| Crystal | Space group | System | Theory | Average volume per atom [Å³ per atom] | lab value |
|---|---|---|---|---|---|
| Ti₄Ir₂Co₄NiPtAl₄ | I4̄2m | -2% [001] uniaxial strain | PBEsol | 12.9 | - |
| Ti4RuAl5 | P4/mmm | - | PBEsol | 15.4 | - |
| C₂H₂N₆O₄ | P2₁/c | pressurized to 1.5 GPa | BEEF-vdW | 11.1 | C2H2N6O4 (P21/c) at ambient pressure: volume 11.47 Å³/atom (293 K, diffraction) |
| AgTlMnTe₂ | F222 | - | r2SCAN | 29.2 | - |
| Zn₄Be₃Se₃Te₄ | R3m | - | PBEsol | 23.0 | - |
| MgCu₇S₅Se₃ | P3m1 | +1.5% (0001) biaxial strain | PBEsol | 18.7 | - |
| C₁₆H₂₄Cl₂N₂O₄ | P1̄ | +2% (001) biaxial strain | rVV10 | 8.7 | unstrained C16H24Cl2N2O4 (P-1): volume 8.71 Å³/atom (100 K, diffraction) |
| Pb₂GaNbO₆ | Fm3̄m | - | MS0 | 12.5 | - |
| BaSrAu₃Al₄As | Pmm2 | - | PBEsol | 21.5 | - |
| L12 FePd3 | Pm-3m | spins alternating (111) planes | r2SCAN | 14.5 | - |
| ordered YP₀.₂As₀.₈ | Immm | +0.8% (001) biaxial strain | PET-OMat-S (machine-learned potential) | 24.6 | - |
| ordered Zr₂Al₀.₅In₀.₅ | Pm | - | PET-OMat-S (machine-learned potential) | 21.6 | - |
| NiGaSe₂ | P4̄m2 | - | r2SCAN | 20.8 | - |
| TaNi2B4 | Immm | at 1.5 GPa | HSE03 | 8.5 | - |
| HfZr₅GaSb₂ | Amm2 | -1% (001) biaxial strain | r2SCAN | 21.6 | - |
| KLiTlAs | R3m | - | mBEEF | 28.2 | - |
| As₂SSe₂ | R3̄m | pressurized to 4 GPa | PBEsol+D3(BJ) | 19.8 | - |
| MnFe₂Pd₂Ni₇ | Pmm2 | -3% (001) biaxial strain | MACE-MPA-0 (machine-learned potential) | 11.8 | - |
| ferberite (FeWO4) | P2/c | +1.5% biaxial strain in the (001) plane | MACE-MPA-0 (machine-learned potential) | 12.3 | unstrained FeWO4 (P2/c): volume 11.25 Å³/atom (diffraction) |
| GeH₄ | I4̄3m | - | LDA | 11.7 | - |
| AgInGa₅ | P4/mmm | - | r2SCAN | 19.8 | - |
| IrMn | P4/mmm | - | PBEsol | 12.6 | volume 13.53 Å³/atom (diffraction) |
| PuNTe | P4/nmm | +3% biaxial strain in the (001) plane | SevenNet-l3i5 (machine-learned potential) | 19.3 | - |
| YCoRuGe₂ | I4̄m2 | - | AM05 | 16.3 | - |